First-principles data

delafossite AgScO2 was studied in PBEsol, where its V/N equals 13.6 Å^3/atom.

Within PBEsol, Mn2HgTe3 (space group I-4m2) (spins alternating (100) planes) is found to have a V/N of 31.0 Å^3/atom.

Within MACE-MPA-0 (machine-learned potential), MgCdZnO3 (space group P3m1) is found to have a V/N of 13.8 Å^3/atom.

Experiment gives unstrained Mg2Pb (Fm-3m) a volume of 26.38 Å³/atom (293 K, diffraction). Mg2Pb (space group Fm-3m) (+1.5% uniaxial strain along [001]) was studied in PW91, where its V/N equals 27.9 Å^3/atom.

Within GFN1-xTB (tight binding), Pb2SeTe (space group R-3m) (external pressure of 0.5 GPa) is found to have a V/N of 27.8 Å^3/atom.

IrPtSi2 (space group Pmn2_1) ([010] axis strained uniaxially by -0.75%) was studied in PBEsol, where its V/N equals 14.4 Å^3/atom.

NbMoN2 (space group P6_3/mmc) ([0001] axis strained uniaxially by +0.8%) was studied in PBE, where its V/N equals 10.5 Å^3/atom.

InGaPAs (space group R3m) was studied in r2SCAN, where its V/N equals 24.3 Å^3/atom.

Within PET-OMat-S (machine-learned potential), TiTa2Al9 (space group Fmmm) (+1.5% biaxial strain in the (001) plane) is found to have a V/N of 16.3 Å^3/atom.

Cd6S3Te2Se (space group P31m) was studied in PET-OMAD-S (machine-learned potential), where its V/N equals 28.3 Å^3/atom.

SnSiO4 (space group P2) was studied in PBE, where its V/N equals 14.7 Å^3/atom.

Within PBEsol, ZrHfGeN (space group R3m) ([0001] axis strained uniaxially by +1.5%) is found to have a V/N of 15.4 Å^3/atom.